Crystal & Space group & Case & Method & Result & experimental value \\
\hline
β-Fe2PO5 & I41/amd & +1% biaxial strain in the (001) plane & DFT (PBEsol) & cell length a 5.388 Å; c 12.30 Å; D$_{calc}$ 4.143 g/cc; average nearest-neighbor distance 1.731 Å; distance from phosphorus to the closest atom in its first coordination shell 1.543 Å; longest P bond length in the first coordination shell 1.543 Å & unstrained Fe2PO5 (β, I41/amd): a = 5.336, c = 12.457 Å; unstrained Fe2PO5 (Pnma): density 4.18 g/cm³ (single crystal, direct density measurement) \\
hexagonal ZrCo$_{6}$Ge$_{6}$ (zirconium cobalt germanide) & P6/mmm, no. 191 & -0.8% (11-20) biaxial strain & PET-OMAD-S (machine-learned potential) & atomic volume 12.6 Å3/atom & unstrained ZrCo6Ge6 (P6/mmm): volume 13.32 Å³/atom (diffraction) \\
WMoS$_{2}$Se$_{2}$ & - & two-dimensional structure, uniaxial strain of +3.2% parallel to the shortest primitive vector, no Poisson relaxation & PET-MAD-S 1.6+D3(BJ) (machine-learned potential) & energy relative to the unstrained structure 12.33 meV per atom; 2D uniaxial stress σ (positive in tension) 3.894 N/m & - \\
tetragonal Sr$_{2}$ZrSnO$_{6}$ (strontium zirconium tin oxide) & P4/m, no. 83 & +2% (001) biaxial strain & DFT (PBE) & computed E$_{gap}$ 3.07 eV & - \\